First-principles data

Formula  Space group  Case  Method  Remark  Result  observed
Ge2SSe  -  sheet, +2% biaxial strain in its plane  WC  -  E$_{vac}$ − E$_{VBM}$ 4.7 eV  -
SnHfS$_{3}$Se  P3m1  -  rev-vdW-DF2  -  formation energy -1.0 eV atom⁻¹  -
B1-MoN  Fm-3m  -  PET-OMAD-S (machine-learned potential)  -  volume 10 Å³ per atom  MoN (P63mc): volume 10.01 Å³/atom (diffraction)
InSr$_{2}$SbO$_{6}$  P4/mmm  -  PBE+D3(BJ)  -  formation energy -2.1 eV atom⁻¹  -
lutetium scandate  R3m  uniaxially strained by +1.5% along [0001]  PBEsol  without LO-TO splitting  highest-frequency Γ mode without LO–TO splitting 610 1/cm  -
Ag2ZnMnF7  Imma  -  PBE+U  -  unit-cell parameter a 7.422 Å; length of lattice vector b 10.59 Å; c-axis length 7.937 Å  a = 7.408 Å (on the paper's own axes)
Sn$_{5}$Ge  F222  (001) plane strained biaxially by -3%  PBEsol  -  density of states within about 0.2 eV of the Fermi energy 0.450 states/eV per atom; ΔE vs. the undeformed cell 15.88 meV atom⁻¹; ⟨σ$_{∥}$⟩ (tension positive) -3.365 GPa  -
HfZrN2Br2  -  sheet, +6% uniaxial strain in its plane, at right angles to a shortest lattice vector, other dimensions held  PBE  doubtful  E$_{vac}$ − E$_{VBM}$ 6.2 eV  -
Rh$_{2}$YSi$_{2}$  I4/mmm  P = 2 GPa  r2SCAN  -  calculated band gap E$_{g}$ 0.0 eV  -
NiMg$_{3}$O$_{4}$  Pm$\bar{3}$m  -  CHGNet 0.3.0 (machine-learned potential)  not the ground state  isotropic aggregate V$_{P}$ 7.322 km s⁻¹; shear sound speed (polycrystalline) 4.027 km s⁻¹; Debye temperature from elastic constants 630.6 K  -
VFeO$_{3}$  R3c  (0001) plane strained biaxially by -1.5%  r2SCAN  -  volume 10 Å³ per atom  -
GaFeO3  R32  +2.4% biaxial strain in the (11-20) plane  PBEsol  not the ground state  largest atomic spin magnetic moment 3.984 Bohr magnetons  unstrained GaFeO3 (Pna21): ordered moment 3.9 μB (for Fe, Fe1 site)
GaInSe$_{2}$  R3m  -  LDA  doubtful: the gap is so narrow that the bands may be inverted  directional harmonic mean hole mass ⟨1/m$_{h}$*⟩⁻¹ 0.086 m_0  -
Al$_{3}$Ga$_{3}$AsP$_{5}$  P1  P = 1.5 GPa  PBE  -  unit-cell parameter a 5.511 Å; length of lattice vector b 6.744 Å; c-axis length 7.791 Å; mass per unit volume 3.442 g cm⁻³; mean NN distance 2.374 Å; d$_{min}$(Al–first shell) 2.365 Å  -
NaCl-type cadmium telluride  -  (001) plane strained biaxially by -0.5%  PBE  doubtful  Fermi-level density of states 0.519 states/eV per atom  -
Co$_{3}$Ru$_{3}$MoTi  P4mm  P = 2 GPa  PBEsol  -  volume 12 Å³ per atom  -
Ni4 Si1 Tb1  Cmmm, orthorhombic  (001)-plane biaxial strain: +0.5%  PBE  -  distance from Si to its farthest first-shell neighbor 2.418 Å; strain along the (001) plane normal -0.361 %  -
spinel tin nitride  Fd$\bar{3}$m  -  RPBE  doubtful: it includes the strain energy of another functional's geometry  relative total energy (P31c phase taken as zero) -67.81 meV atom⁻¹  -
Ru$_{2}$LaP$_{2}$  I4/mmm  (110) plane strained biaxially by -1.2%  WC  -  volume 17 Å³ per atom  -
AlPtCoTi  P4mm  -  PBEsol  doubtful  c-axis Drude plasma frequency 2.481 eV; product of resistivity and electron mean free path along the c direction 32.17 10⁻¹⁶ Ω m²  -
AlGa$_{5}$N$_{6}$  Cm  (100) biaxial strain, ε$_{∥}$ = +4.5%, ε$_{⊥}$ = 0  PBE  -  mean NN distance 1.988 Å; d$_{min}$(Al–first shell) 1.936 Å; distance from Al to its farthest first-shell neighbor 1.989 Å  -
Pb$_{4}$S$_{2}$TeSe  Pm  -  rVV10  -  formation energy -0.5 eV atom⁻¹  -
gamma-TiAl  P4/mmm  +2% uniaxial strain along [100]  EAM (force field)  -  ΔE vs. the undeformed cell 3.327 meV atom⁻¹; uniaxial stress (+ tensile, − compressive) 3.049 GPa  -
Al$_{2}$RhRu  Fm$\bar{3}$m  -  PBE  -  density of states within about 0.2 eV of the Fermi energy 0.300 states/eV per atom; ⟨v$_{F}$⟩ 7.660 10⁵ m/s  -